Computed values

r²SCAN+rVV10 run on AgCdCsO2 [C2/m] finished: volume = 20.2 Å³ per atom
HSE06 run on scandium oxide [Immm] finished: volume = 12.5 Å³ per atom [experimental value: Sc2O3 (Ia-3): volume 11.92 Å³/atom (diffraction)]
r²SCAN+SOC run on Cu2Pd3W [P4/mmm] finished: volume = 13.8 Å³ per atom
PBEsol run on PbS2Zn [Pmn2_1] finished: volume = 23.9 Å³ per atom
HSEsol+SOC run on Ir3Ru [Cmmm] finished: volume = 13.6 Å³ per atom
HSE12 run on GeMg2Se4 [Fd-3m], at 1.5 GPa finished: volume = 22.1 Å³ per atom
PBEsol run on AlIn3Mg2O8 [R-3m] finished: volume = 12.0 Å³ per atom
r²SCAN run on AlRh2Sc [Immm] finished: volume = 14.8 Å³ per atom
LDA run on F4In2Pb [I4/mmm] finished: volume = 17.4 Å³ per atom
LDA run on Br6CdCsIn [P312] finished: volume = 36.0 Å³ per atom
TPSS run on ZrTa2MoB4 [Pmm2] finished: volume = 11.5 Å³ per atom
HSE12s run on CoPd2RuSi2 [P-4m2] (remark: doubtful) finished: volume = 13.7 Å³ per atom
PET-MAD-S 1.6 (machine-learned potential) run on BaCaAg2P2 [P-3m1] finished: volume = 23.4 Å³ per atom
PBEsol run on Au2Na2SSe3 [Amm2] finished: volume = 23.1 Å³ per atom
PBEsol run on scandium monotelluride [P6_3/mmc], at 1.5 GPa finished: volume = 23.9 Å³ per atom [experimental value: ScTe (P63/mmc) at ambient pressure: volume 24.71 Å³/atom (293 K, diffraction)]
PBEsol run on ordered Ba0.5Sr0.5Te [P4/mmm], -1% uniaxial strain along [001] finished: volume = 38.9 Å³ per atom
SOGGA11 run on HfTiWPd [P4mm] finished: volume = 17.5 Å³ per atom
HSE06 run on CsMgZn3Bi3 [Pmm2] finished: volume = 31.1 Å³ per atom
SOGGA run on Pt2RhAuZn2 [I4/mmm] finished: volume = 14.2 Å³ per atom
PBEsol run on PdPtAgGa [I4/mmm] finished: volume = 15.0 Å³ per atom
MACE-MPA-0+D3(BJ) (machine-learned potential) run on Cs2LiIrO6 [Fm-3m] finished: volume = 15.8 Å³ per atom
LDA run on lithium nitrate [R32] finished: volume = 9.3 Å³ per atom
HSE06 run on Ga5IrSc [P4/mmm] finished: volume = 17.1 Å³ per atom
HSE06 run on MgIrGa [I4mm] finished: volume = 15.1 Å³ per atom